We ran r2SCAN on Cd at the Sc position (Cd_Sc) in ScGeTaO6 (P42nm) (1 of 4 replaced) and found that its calculated widest band gap in the vicinity of the Fermi level is 3.073 eV and its calculated HOMO-LUMO gap is 0.000 eV.

We ran HSE06 on a neutral I vacancy defect (Vac_I) in Ca2NI (P63/mmc) (32-atom supercell) (remark: doubtful: the run may have ended in a false, metastable or unconverged electronic or spin state) and found that its calculated widest band gap in the vicinity of the Fermi level is 1.589 eV, its calculated HOMO-LUMO gap is 0.000 eV, its total magnetic moment per cell is 0.500 Bohr magnetons and its largest local spin magnetic moment μ_spin is 0.009 Bohr magnetons.

When MgPb2S3 (P-3m1) is calculated with DD-PBE0, the calculated widest band gap in the vicinity of the Fermi level is 0.782 eV and the calculated HOMO-LUMO gap is 0.782 eV.

When a neutral As vacancy defect (Vac_As) in GaAl3P2As2 (Amm2) (32-atom supercell) is calculated with HSE06, the calculated widest band gap in the vicinity of the Fermi level is 0.868 eV, the calculated HOMO-LUMO gap is 0.268 eV, the total magnetic moment per cell is 1 Bohr magnetons and the largest local spin magnetic moment μ_spin is 0.079 Bohr magnetons.

As measured, undoped SnS2 (4-layer polytype, P63mc) has a band gap of 2.22 eV (optical absorption). When Hf at the Sn position (Hf_Sn) in 4H-SnS2 (12.5% Hf doping) is calculated with HISS, the calculated widest band gap in the vicinity of the Fermi level is 1.974 eV and the calculated HOMO-LUMO gap is 1.974 eV.

We ran HSE06 on a neutral Zn vacancy defect (Vac_Zn) in CdZn3Se3Te (R3m) (32-atom supercell) and found that its calculated widest band gap in the vicinity of the Fermi level is 1.785 eV and its calculated HOMO-LUMO gap is 0.000 eV.

When Cl at the Se position (Cl_Se) (site 6 of 6) in Ga3AlSe3S (P3m1) (1 of 18 replaced) is calculated with HSE06+D3(BJ) (remark: doubtful: the cells may be in different spin or electronic states, so their differences needn't come from the stated change), the calculated widest band gap in the vicinity of the Fermi level is 1.068 eV.

We ran HSEsol on neutral antisite Si on the Sn sublattice (Si_Sn) (site 1 of 3) in Sn3Ge9Si2 (P1) (28-atom supercell) and found that its calculated widest band gap in the vicinity of the Fermi level is 0.335 eV and its calculated HOMO-LUMO gap is 0.335 eV.